Formula & Space group & System & experiment & Functional & V/N [Å3/atom] \\
\hline
tetragonal NaC (sodium carbide) & I4₁/acd & - & volume = 18.01 Å³/atom (diffraction) & DFT (PBEsol) & 17.6 \\
orthorhombic GdCo₄Sn₄Ge₂ (gadolinium cobalt tin germanide) & Fmm2 & - & - & PBE+U & 17.9 \\
LaLuAl2O6 & I-42m & +2% biaxial strain in the (001) plane & - & DFT (PBE) & 10.9 \\
ScZrPt4 & F-43m & - & - & PET-OMat-S (machine-learned potential) & 17.6 \\
orthorhombic YScInN₃ (yttrium scandium indium nitride) & Imm2 & - & - & r2SCAN+rVV10 & 12.9 \\
cubic BaSrTi₂O₆ (barium strontium titanium oxide) & Fm3̄m & - & - & DFT (PBEsol) & 12.2 \\
Ge2SSe & Pmn21 & - & - & rev-vdW-DF2 & 22.3 \\
WMoS4 & P-6m2 & - & - & rVV10 & 18.6 \\
hexagonal ScCdSi (scandium cadmium silicide) & P6̄m2 & - & - & DFT (PBEsol) & 18.2 \\
monoclinic ordered Ga₀.₅Al₀.₅Sb & Cm & - & - & DFT (PBE) & 23.9 \\
orthorhombic ZnFeGeO₄ & Pnma & - & - & PBE+U & 11.9 \\
ZnNi3O4 & R-3m & -1% biaxial strain in the (0001) plane & - & PET-OMat-S (machine-learned potential) & 9.5 \\
monoclinic Ta₆O (tantalum oxide) & C2/m & -1% biaxial strain in the (001) plane & - & MACE-MPA-0 (machine-learned potential) & 16.5 \\
trigonal ZnAg₂SiSe₄ & P3̄m1 & - & - & PBE+D3(BJ) & 22.3 \\
cubic CdS & F4̄3m & -2% biaxial strain in the (001) plane & unstrained CdS (F-43m): volume = 24.81 Å³/atom (diffraction) & PET-OMat-S (machine-learned potential) & 25.8 \\
monoclinic SnPtSe₄ (tin platinum selenide) & P2/m & +1% biaxial strain in the (100) plane & - & rev-vdW-DF2 & 23.3 \\